## monoclinic Ta₂MoAlN₂ [P2₁/m], W_Ta center (site 1 of 2), 1 out of 8
rev-vdW-DF2 results
remark: doubtful: it includes the strain energy of another functional's geometry
ΔE_sub: 2.0 eV

## monoclinic Zr₅NbC₆ [C2/m], V_C (q = 0) center (site 2 of 2), 36 atoms per supercell
HSE06 results
DOS near EF (about ±0.4 eV): 0.170 states/eV per atom

## Yb2OS2 [P21/c], (010) surface, 10.0 Å film
GAM results
remark: doubtful: it includes the strain energy of another functional's geometry
E_surf: 1.0 J/m^2

## monoclinic Zr₂Mo₃Si₄ [P2₁/c], Arᵢ (q = 0) center, 36 atoms per supercell
r2SCAN results
maximum change in position of a host atom: 0.429 Å

## hexagonal CuAuO₂ [P6₃/mmc], (10-10) surface, 10.3 Å slab
PBEsol results
workfunction: 5.8 eV

## CoPt, (001) surface slab, approximately 7 Å thick, with Pd on the outermost Pt sites
optPBE-vdW results
total magnetic moment per atom: 1.0 μB per atom

## monoclinic Zr₂PdSe₆ [C2/m], (001) surface, 10.1 Å slab
r2SCAN results
workfunction: 6.3 eV

## trigonal Ru₄RhNi [P3m1], (11-20) surface, 8.0 Å slab
PBEsol results
E_surf: 3.4 J/m^2

## wurtzite CdTe [P6₃mc], (10-10) surface, 7.9 Å slab
r²SCAN+rVV10 results
ionization potential (IP): 5.6 eV
measured: CdTe (F-43m): ionisation energy = 5.7 eV

## trigonal Ru₂Co₅Ni₃ [P3m1], Fe_Co center (next to 9 Co and 3 Ru), with 20% iron
OFR2 results
DOS near EF (about ±0.4 eV): 1.180 states/eV per atom
spin polarization near EF: -31.13 %
largest atomic spin magnetic moment: 1.782 μB

## LiBaAlF6 [P312]
PET-MAD-S 1.6 (machine-learned potential) results
atomic volume: 14 A^3/atom
measured: LiBaAlF6 (P21/c): volume = 12.84 Å³/atom (296 K, diffraction)

## orthorhombic AgHg₂GaSe₄ [Ama2]
PBEsol results
atomic volume: 27 A^3/atom

## YScGe2 [Pmc21], (110) surface, 9.4 Å film
SOGGA results
remark: doubtful: it includes the strain energy of another functional's geometry
E_surf: 1.5 J/m^2

## Ba4NiO6 [R-3c], neutral O vacancy, 44-atom cell
r2SCAN results
theoretical largest Eg near the Fermi energy: 1.202 eV
theoretical energy gap between occupied and unoccupied states: 1.202 eV

## In₇GaSe₈, Se_In (q = 0) center (site 1 of 3) in a sheet, 32 atoms per supercell
PBEsol results
remark: doubtful
ionization potential (IP): 5.8 eV

## orthorhombic Ca₃Pd₂Au [Cmmm]
PBEsol results
DOS near EF (about ±0.4 eV): 0.363 states/eV per atom